First-principles data

Zr2PdAl3 in R-3m
functional: PET-OMat-S (machine-learned potential)
elastic stiffness constant C44: 73.06 GPa
Hill-averaged Poisson ratio: 0.244
longitudinal wave velocity of the polycrystalline aggregate: 6.117 km s⁻¹
S-wave velocity of the polycrystalline material: 3.560 km s⁻¹
θ_D from elastic constants: 452.9 K

SnZn₂AuSr in I4mm
functional: DFT-r2SCAN
formation enthalpy: -0.49 eV/atom

ordered VSe₀.₇₅S₁.₂₅ in Cm
functional: rVV10
average V-site bond length (6 nearest neighbors): 2.429 Å

HfZrTiS6 in Cm, -1.2% uniaxial strain along [010]
functional: PET-OMAD-S+D3(BJ) (machine-learned potential)
volume: 19.1 Å3/atom

Sb₂S₂Te in R3̄m, -0.75% (0001) biaxial strain
functional: optB86b-vdW
volume: 26.7 Å3/atom

indium(II) sulfide in R3m
functional: DFT (LDA)
theoretical energy band gap: 0.59 eV
observed: InS (Pnnm): band gap 1.9 eV (single crystal, 300 K, optical measurements)

FeIn2 in Fmmm
functional: DFT-r2SCAN
remark: not the ground state
formation enthalpy: 0.09 eV/atom

RuNbZr₂N₄ in Pmm2
functional: PET-OMat-S (machine-learned potential)
remark: without LO-TO splitting
highest phonon wavenumber at q = 0 (without LO–TO splitting): 670 cm-1

TaAgPd in Ama2
functional: DFT-PBEsol
longitudinal wave velocity of the polycrystalline aggregate: 4.619 km s⁻¹
S-wave velocity of the polycrystalline material: 2.226 km s⁻¹
θ_D from elastic constants: 296.1 K

LaAgPdIn in R3m
functional: DFT-PBEsol
density of states N(E) averaged over approximately E_F ± 0.2 eV: 0.731 states/eV per atom
average Fermi velocity: 4.321 10⁵ m/s
Voigt–Reuss–Hill shear modulus: 25.64 GPa
Young's modulus (Voigt–Reuss–Hill average): 68.45 GPa
elastic stiffness constant C11: 123.5 GPa
elastic stiffness constant C12: 76.83 GPa

barium sulphate in Cmcm
functional: DFT-r2SCAN
lowest zone-centre optic mode frequency (negative when imaginary): 29.51 cm-1

Al₃CuTiPt in Pmm2
functional: DFT-r2SCAN
EPC constant λ: 0.281
electronic mean free path ℓ at 300 K: 7.039 nm

LiNbOsPb in F-43m
functional: DFT (LDA)
remark: without LO-TO splitting
highest phonon wavenumber at q = 0 (without LO–TO splitting): 390 cm-1

rock salt calcium monotelluride in Fm3̄m, +4.5% (110) biaxial strain, out-of-plane dimension fixed
functional: vdW-DF-cx
E_strain: 34.09 meV per atom
average in-plane normal stress (+ tensile, − compressive): 3.577 GPa

ordered AlAs₀.₂Sb₀.₈ in R3m, under 1 GPa
functional: DFT-r2SCAN
volumetric change: -1.634 %

ordered Sc₀.₇₅Al₀.₂₅N in Amm2
functional: HSE06+BSE
n at 589 nm including e–h interaction: 2.511